crystal  space group  case  method  remark  result  measured
rock-salt yttrium monosulfide  Fm3̄m  -  DFT (PBEsol)  -  longitudinal wave velocity vl 5.83 km s⁻¹; shear-wave speed 3.11 km s⁻¹; ΘD 353 K  longitudinal speed of sound 5.79 km/s (from the elastic constants, on a single crystal), transverse speed of sound 3.181 km/s (single crystal, isotropic average of ultrasonic single-crystal elastic constants), Debye temperature 370 K (from elastic constants, calculated from measured sound velocities, sound velocity)
Tm₂S₃ (thulium(III) sulfide)  Ia3̄  -  revPBE  -  E_form -2.04 eV/atom  -
1T-TiS2  P-3m1  -  optB86b-vdW  -  E_form -1.40 eV/atom  formation enthalpy -407.1 kJ/mol, or -1.4064 eV/atom (A (low-temperature solid), 298 K)
Cr₂(SO₄)₃ (chromium(III) sulfate)  R3̄  -  revPBE+D3  D3 may have made this false  Cr spin magnetic moment ms 2.42 Bohr magnetons  -
spinel manganese ferrite  Fd3̄m  on the r2SCAN+U structure  B3LYP  -  computed direct band gap 1.59 eV  -
monoclinic cupric oxide  -  -  BLYP  the same as without the splitting, since it is a metal in BLYP  NAC-corrected ω_max at Γ 503 cm^-1  -
cubic Laves phase Co₂Zr  -  -  optB88-vdW  -  Zr spin magnetic moment ms 0.00 Bohr magnetons; Co spin magnetic moment ms 0.00 Bohr magnetons  -
α-molybdenum trioxide  Pnma  -  r2SCAN+D3  D3 may have made this false  volume 12.5 Å^3/atom  volume 12.69 Å³/atom (diffraction)
C14 Mn₂Ti  -  -  rev-vdW-DF2  -  Ti spin magnetic moment ms 0.00 Bohr magnetons; Mn spin magnetic moment ms 0.00 Bohr magnetons  -
α-NbO2  I41/a  -  BLYP  -  volume 12.3 Å^3/atom  volume 11.72 Å³/atom (diffraction)
MoOCl₂ (molybdenum oxydichloride)  C2/m  -  r2SCANh  -  Mo spin magnetic moment ms 0.73 Bohr magnetons  -
β-sodium borohydride  P4₂/nmc  -  vdW-DF2  -  volume 9.3 Å^3/atom  -
α-quartz-type gallium arsenate  P3₁21  -  LAK  -  bulk modulus 39 GPa  -
NbF₅ (niobium pentafluoride)  C2/m  -  RPBE  it relaxed far from the starting structure  volume 22.5 Å^3/atom  volume 14.72 Å³/atom (diffraction)
lanthanum silicide La₃Si₂  P4/mbm  -  vdW-DF-cx  -  cell parameter a 7.849 Å; lattice parameter c 4.374 Å  a = 7.87, c = 4.5 Å
2H-tungsten diselenide  -  on the r2SCAN+rVV10 structure  PBE0  -  computed direct band gap 2.54 eV  smallest direct gap 1.62 eV (spectroscopic ellipsometry)
ε-tellurium tetraiodide  -  -  DFT (r2SCAN)  -  E_form -0.14 eV/atom  TeI4 (phase not stated): formation enthalpy -45.18 kJ/mol, or -0.09365 eV/atom (298.15 K, vapour pressure)
chalcopyrite CdSnP2  I-42d  on the r2SCAN+rVV10 structure  G₀W₀@r2SCAN  -  computed direct band gap 1.17 eV  band gap 1.23 eV (77 K, direct, A transition, photoluminescence)
zinc-blende BeSe  F-43m  -  hybrid DFT (HSE06)  -  cell parameter a 5.151 Å  a = 5.11 Å (zincblende)
half-Heusler HfCoSb  F-43m  -  r2SCAN+D3  -  aggregate shear modulus 95.0 GPa; isotropic modulus of elasticity E 237 GPa; orientation-averaged Poisson's ratio 0.250; elastic stiffness constant C11 312 GPa; elastic stiffness constant C12 81.3 GPa; elastic stiffness constant C13 81.3 GPa  Young's modulus 192 GPa (half-Heusler, polycrystal, PEM)
spinel zinc gallate  -  -  r2SCAN+D3  -  elastic stiffness constant C33 275 GPa; elastic stiffness constant C44 119 GPa; elastic stiffness constant C66 119 GPa  -
UAl₃ (uranium trialuminide)  Pm3̄m  -  DFT (LDA)  -  U spin magnetic moment ms 1.66 Bohr magnetons  -
portlandite (calcium hydroxide)  -  -  vdW-DF3-opt2  -  volume 10.6 Å^3/atom  volume 10.96 Å³/atom (diffraction)
CsTmZnTe3  Cmcm  on the r2SCAN+rVV10 structure  PBE0  4f levels left out  computed band gap 2.74 eV  -
CaZnOS (calcium zinc oxysulfide)  P6₃mc  on the r2SCAN structure  r2SCAN0  -  computed direct band gap 5.09 eV  band gap 4.27 eV (powder, diffuse reflectance)
CsCl-type RuHf  -  -  BEEF-vdW  -  total magnetic moment per atom 0.00 Bohr magnetons per atom  -
BaH2  Pnma  -  hybrid DFT (HSE06)  -  computed band gap 3.85 eV  -
B₆O (boron suboxide)  R3̄m  -  HSE06+D3  -  cell parameter a 5.332 Å; lattice parameter c 12.173 Å  a = 5.386, c = 12.319 Å (diffraction)
Tb₃Fe₅O₁₂ (terbium iron garnet)  Ia3̄d  -  revPBE+D3  -  bulk modulus 150 GPa  -
rock-salt niobium carbide  Fm3̄m  -  DFT (r2SCAN)  -  cell parameter a 4.482 Å  a = 4.462 Å (cubic, X-ray diffraction)
LiCrGe2O6  P21/c  -  optB88-vdW  -  volume 11.0 Å^3/atom  volume 10.79 Å³/atom (295 K, diffraction)
NaCl-type potassium bromide  -  -  SCAN  without LO-TO splitting  highest phonon wavenumber at q = 0 (without LO–TO splitting) 120 cm^-1  KBr (Fm-3m): highest zone-centre phonon 115 cm⁻¹ (film, far-infrared transmission)